## La3PdPt2Sn3 (space group #189)
r2SCAN meta-GGA results
ΔHf: -1.11 eV/atom

## BiSbSe2I2 (space group #11)
r2SCAN+rVV10 results
magnetic moment per atom: 0.00 μB/atom

## InSb(P2O7)2 (space group #33)
r2SCAN+rVV10 results
static k value: 6.3

## K3SbS4 (space group #217)
r2SCAN, of the electrons alone, at long wavelengths results
real part of the refractive index: 1.920
birefringence Δn: 0.000

## Zr2Nb5Zn (space group #123)
r2SCAN meta-GGA results
calculated VBM–CBM gap: 0.00 eV

## Ac2Pd5Ag (space group #139)
r2SCAN meta-GGA results
ρ(300 K) for 8 nm × 8 nm wire from r2SCAN: 28.7 micro-ohm cm

## YMg2Pt (space group #225)
r2SCAN meta-GGA results
calculated VBM–CBM gap: 0.00 eV

## Ba2BiPaO6 (space group #148)
r2SCAN meta-GGA results
high-frequency dielectric constant ε∞ (r2SCAN): 4.90

## ScSiB3O8 (space group #19)
r2SCAN meta-GGA results
volume per atom: 8.9 A^3/atom

## Ag2TaNbO6 (space group #14)
at 0 K, the Pockels tensor results
maximum rij^S: 0.00 pm/V
maximum clamped n³r/ε (ε along the applied field): 0.00 pm/V
n³r^S in the optimum orientation: 0.0 pm/V

## KCuTe (space group #194)
r2SCAN meta-GGA results
volumetric mass density: 4.45 g/cm^3
energy above the lowest-energy combination of other phases: -4 meV per atom
cohesive energy Ec: 3.04 eV/atom

## KInBr4 (space group #40)
r2SCAN+rVV10 results
calculated VBM–CBM gap: 3.47 eV

## Ca2B2O5 (space group P21/c)
r2SCAN meta-GGA results
remark: or more
effective hole mass mh* along the direction of largest mass: 50 m_e

## Yb3Rh3Ga8 (space group Immm)
DFT (PBEsol) results
Hubbard-I f-to-conduction-band excitation energy: 6.0 eV

## NaInS2 (space group #166)
r2SCAN meta-GGA results
electronic dielectric constant: 5.34
lowest optical phonon frequency ω_opt(Γ): 124 cm^-1
highest phonon frequency at Γ with the non-analytical term correction: 316 cm^-1
average frequency ω_avg of the polar lattice vibrations: 186 cm^-1

## ordered Cs0.5Li0.5Pb (space group #166)
r2SCAN meta-GGA results
volumetric mass density: 6.15 g/cm^3
energy above the lowest-energy combination of other phases: 29 meV per atom
cohesive energy Ec: 2.32 eV/atom
DOS at EF: 0.05 per eV per atom

## Zn3TeO6 (space group #146)
r2SCAN meta-GGA results
volumetric mass density: 6.50 g/cm^3
energy above the lowest-energy combination of other phases: 30 meV per atom
cohesive energy Ec: 3.82 eV/atom

## Li3LuAs2 (space group #164)
r2SCAN meta-GGA results
bulk modulus B: 60 GPa

## SrRh4Ga3Ge3 (space group P-6m2)
r2SCAN meta-GGA results
average C_abs/V of a small sphere in water (λ = 700–1350 nm): 4.2 μm² per μm³
average C_abs/V of a small sphere in water (λ = 400–700 nm): 21.2 μm² per μm³

## LiNbOCl4 (space group #5)
HSE06 hybrid DFT results
calculated smallest valence-to-conduction band separation at the same k-point: 3.78 eV

## Li6NiZn2Si3 (space group #119)
r2SCAN meta-GGA results
second-largest principal plasma energy ħω_p as a fraction of the largest: 1

## B2S3 (space group #167)
r2SCAN with independent particles and HSE06's gap results
ε∞ (IPA): 5.38
variation of the optical absorption onset with polarisation: 0.82 eV
photovoltaic efficiency limit for an absorber thickness of 500 nm: 13.0 %
absorption coefficient at 589 nm: 0.00 per μm

## NaBaNiGa (space group Cmcm)
DFT (PBEsol) results
ΔHf: -0.23 eV/atom

## TiNbH4 (space group #123)
r2SCAN meta-GGA results
ρ(300 K) for 8 nm × 8 nm wire from r2SCAN: 32.0 micro-ohm cm

## PdPtBi2 (space group #164)
DFT (PBEsol) results
phonon-limited (1/ρ)(dρ/dT) at T = 300 K: 0.34 % per K

## PbGe2Br3Cl3 (space group #143)
r2SCAN, of the electrons alone, at long wavelengths results
real part of the refractive index: 2.170
birefringence Δn: 0.304

## NaLiAg2Te2 (space group #31)
r2SCAN+rVV10 results
ΔHf: -0.60 eV/atom

## Sr3Cd2 (space group P4/mbm)
r2SCAN meta-GGA results
calculated VBM–CBM gap: 0.00 eV

## TiTe (space group #194)
r2SCAN+rVV10 results
volume per atom: 22.7 A^3/atom
expt.: volume = 20.34 Å³/atom (diffraction)

## LuScN2 (space group P4/mmm)
a calculation of effective masses (r2SCAN on HSE06's structure, without spin-orbit coupling) results
average hole effective mass: 0.42 m_e
conduction-band density of states effective mass: 0.58 m_e
lightest principal electron mass: 0.20 m_e
electron effective mass in the heaviest direction: 0.21 m_e
CB to CB+1 separation ΔE at the CBM k-point: 2.61 eV
density of states effective mass of holes mdh: 0.72 m_e

## Ba4Bi3Po5 (space group P-3m1)
r2SCAN+rVV10 results
ΔHf: -1.17 eV/atom

## KSnGeH (space group P3m1), temperature: 300, bands: hse06, carriers: electrons, doping: 19
derived from HSE06 and from r2SCAN's bands fitted to HSE06's (with spin-orbit coupling) results
calculated band gap including spin-orbit coupling: 0.85 eV